Ba2As in No. 139, +3% biaxial strain in the (100) plane | MACE-MPA-0 (machine-learned potential) | volume 40.5 Å³ per atom; vs experiment: unstrained Ba2As (I4/mmm): volume = 38.07 Å³/atom (diffraction)
Sc2O2Se in P-3m1 | DFT (PBEsol) (remark: doubtful) | volume 14.0 Å³ per atom
molybdenum diarsenide in No. 12 | DFT (r2SCAN) | volume 17.0 Å³ per atom; vs experiment: MoAs2 (C2): volume = 16.77 Å³/atom (diffraction)
Ba3SrCd2Sb4 in No. 8 | DFT (PBEsol) | volume 35.5 Å³ per atom
AlAsSiSe in No. 156, +1% uniaxial strain along [11-20] | r2SCAN+D3(BJ) | volume 24.0 Å³ per atom
Sc2ZnAl in P4/mmm | r2SCAN+D3(BJ) | volume 18.5 Å³ per atom
ZrAgInAl in No. 47 | DFT (PBEsol) | volume 18.8 Å³ per atom
ZrTiNbGa in No. 35 | DFT (PBEsol) | volume 17.6 Å³ per atom
HfPtNiGa in P-6m2 | DFT (PBEsol) | volume 15.5 Å³ per atom
BaP3 in No. 14 | DFT (r2SCAN) | volume 25.4 Å³ per atom
Sc6Zn2CO in Fm-3m | HSEsol | volume 16.9 Å³ per atom
SrHgIn2Ge in No. 107, -2.4% biaxial strain in the (110) plane | DFT (r2SCAN) | volume 26.0 Å³ per atom
SnGe in Cm | HSE03 | volume 29.0 Å³ per atom
Cs2Ge2O3 in No. 166 | DFT (LDA) | volume 21.9 Å³ per atom
LaEr2NC2 in P-3m1 | DFT (PBEsol) | volume 15.8 Å³ per atom
CaAlF6 in Fm-3m | TPSS | volume 16.8 Å³ per atom
InO in I4/mmm, +2% biaxial strain in the (001) plane | DFT (PBEsol) | volume 18.7 Å³ per atom
SrYGa4 in No. 216 | vdW-DF2 | volume 23.7 Å³ per atom
Mo2Al in No. 69 | DFT (PBEsol) | volume 15.1 Å³ per atom
Ag2GeTe2S in Cmc21 | vdW-DF2 | volume 31.9 Å³ per atom
ordered TaAs0.5P0.5 in No. 8 | DFT (r2SCAN) | volume 16.5 Å³ per atom
FePt2Cu in P4/mmm | DFT (r2SCAN) | volume 13.7 Å³ per atom
BaPt3Cu2 in P6/mmm | LAK | volume 19.0 Å³ per atom
SrPtGa in No. 187 | WC | volume 23.6 Å³ per atom